Calculated properties

Experimentally, bulk CuZr2 (I4/mmm) has a band gap of 0 eV (a metal, no gap). At the GGA-PBEsol level, the (110) surface of CuZr2 (C2/m) (film 12.0 angstroms in thickness) shows a calculated energy band gap of 0.0 eV.
At the GGA-PBEsol level, a (100) thin film of MgF2 (thickness ≈ 9 Å) shows an electron affinity of 3.2 eV.
At the r2SCAN+rVV10 level, a free-standing 2D crystal of ScGeBiTe4 (R3m) (layer number N = 1) (remark: doubtful) shows an electron affinity of 5.0 eV.
At the rev-vdW-DF2 level, a sheet of MoSeTe (P-3m1) (1 layer) shows a formation energy per atom of -0.3 eV atom⁻¹.
According to PET-MAD-S 1.6 (machine-learned potential), Na9SbP2 (Immm) has a ΘD (elastic) of 299.9 K.
At the LDA level, the (11-20) surface of TlInS2-III (film 3.8 angstroms in thickness) (remark: doubtful: it includes the strain energy of another functional's geometry) shows a surface formation energy of 0.4 J m-2.
Measurements on VO2 (P42/mnm) find a = 4.556, c = 2.86 Å (cell with a = b) and a density of 4.65 g/cm³ (C4 (rutile type)). According to GGA-PBE, rutile VO2 has a length of lattice vector a of 4.588 Å, a lattice parameter c of 2.844 Å, a theoretical density of 4.603 g/cm3, an average nearest-neighbor distance ⟨dNN⟩ of 1.925 Å and a minimum interatomic distance of 1.925 Å.
According to r²SCAN, a (001) thin film of PbS (ca. 15 Å thick, outermost lead exchanged for tin) has an ionisation energy of 4.6 eV.
According to MACE-MPA-0 (machine-learned potential), the (10-10) surface of Ti2CO (R-3m) (film 3.5 angstroms in thickness) has a surface formation energy of 2.3 J m-2.
According to PBE+D3, the (010) surface of BaPSe3 (P21/c) (film 8.1 angstroms in thickness) has a calculated Eg^dir of 0.206 eV.
At the MACE-MPA-0 (machine-learned potential) level, the (100) surface of ordered Cd0.4Hg0.6Se0.2Te0.8 (Imm2) (film 4.6 angstroms in thickness) shows a surface formation energy of 0.1 J m-2.
According to WC, ordered Mg0.5Zn0.5Se0.25Te0.75 (Pmm2) has a harmonic mean of the directional hole effective masses of 0.545 m0.
At the HSE06@PBE level, ordered Ga0.5Al0.5As0.5Sb0.5 (P3m1) shows a calculated energy band gap of 0.9 eV.
According to revPBE, Co-site Zn in L11 CoPt (Zn doping level: 25%) has an electronic DOS in a window of about ±0.4 eV centered on the Fermi energy of 1.097 states/eV per atom, a spin polarization ratio near the Fermi energy of -57.88 %, a net magnetic moment of the simulation cell (spin only) of 5.871 Bohr magnetons and a max. atomic spin moment ms of 1.781 Bohr magnetons.
According to GGA-PBE, the (001) surface of alpha-cristobalite SiO2 (P41212) (film 8.8 angstroms in thickness) has an average nearest-neighbor distance ⟨dNN⟩ of 1.596 Å, a separation of the film's two opposite outermost atomic planes of 8.084 Å and a minimum interatomic distance of 1.523 Å.
At the GGA-PBE level, the (001) surface of MoSi2-type Ti2Zn (film 5.4 angstroms in thickness) shows a work function of 4.0 eV.
At the PET-OMat-S (machine-learned potential) level, the (10-10) surface of wurtzite AlSb (P63mc) (film 11.3 angstroms in thickness) shows a surface formation energy of 0.5 J m-2.
At the PBE+D3(BJ) level, a free-standing 2D crystal of AlBN2 (remark: doubtful: it includes the strain energy of another functional's geometry) shows a mixing enthalpy ΔH_mix with respect to BN and AlN in the same 2D structure of 291.4 meV/atom.
According to GGA-PBEsol, a neutral H interstitial in Ta2O5 (Cmmm) (28-atom cell, O-rich) (remark: doubtful: it includes the strain energy of another functional's geometry) has a formation energy E_f of 0.2 eV.
At the r²SCAN level, ordered HfMo0.5W0.5Fe4 (P3m1) shows an electronic DOS in a window of about ±0.4 eV centered on the Fermi energy of 0.922 states/eV per atom, a spin polarization ratio near the Fermi energy of 25.50 % and a max. atomic spin moment ms of 2.466 Bohr magnetons.
At the GGA-PBE level, ZnCdO2 (P4/mmm) shows a polycrystalline transverse sound velocity of 2.631 km/s and a ΘD (elastic) of 382.7 K.
Experimentally, MoTe2 (P63/mmc) has a volume of 24.96 Å³/atom (diffraction). According to PBE+D3(BJ), MoTe2 (P21/m) has a cell volume per atom of 24 Å³ per atom.
At the PBEsol+D3 level, a free-standing 2D crystal of HgSnSe3 (P3m1) (layer number N = 1) (remark: doubtful: it includes the strain energy of another functional's geometry) shows a formation energy per atom of -0.1 eV atom⁻¹.
According to PBE+D3, Si-site Ga in a sheet of SiS2 (1 of 8 replaced) has a work function of 6.5 eV.
At the PW91 level, S-site Cl (site 1 of 3) in ordered BeZn2S1.5Se1.5 (P1) (1 of 9 replaced) shows a calculated widest DOS gap near the Fermi level EF of 1.886 eV and a calculated occupied-unoccupied gap of 0.000 eV.
According to PBE+D3(BJ), a free-standing 2D crystal of BiSb3Se2Te4 (Cm) (layer number N = 1) has an electron affinity of 4.3 eV.
In the lab, MgGeO3 (C2/c) shows a volume of 10.88 Å³/atom (293 K, diffraction). At the MACE-MPA-0+D3(BJ) (machine-learned potential) level, MgGeO3 (C2/m) shows a cell volume per atom of 10 Å³ per atom.
At the r²SCAN level, a neutral Ga vacancy in InGa2Sb3 (I-4m2) (30-atom cell, from the pure elements) (remark: doubtful: it includes the strain energy of another functional's geometry) shows a formation energy E_f of 2.4 eV.
At the PET-MAD-S 1.6 (machine-learned potential) level, the (100) surface of W4Re (C2/m) (6.5 Å film) shows a surface formation energy of 3.9 J m-2.
At the GGA-PBE level, neutral antisite Ta on the Nb sublattice in ordered Ta0.5Nb0.5As0.5P0.5 (Imm2) (relative to the pure elements, supercell of 36 atoms) shows a formation energy E_f of 0.3 eV.
At the r²SCAN level, O-site P (site 4 of 12) in ordered W0.25Mo0.75O3 (Pm) (P doping level: 8.33%) shows a net magnetic moment of the simulation cell (spin only) of 0.911 Bohr magnetons and a max. atomic spin moment ms of 0.393 Bohr magnetons.
At the GGA-PBE level, ordered Cd0.6Hg0.4S0.6Se0.4 (R3m) shows a cell volume per atom of 28 Å³ per atom.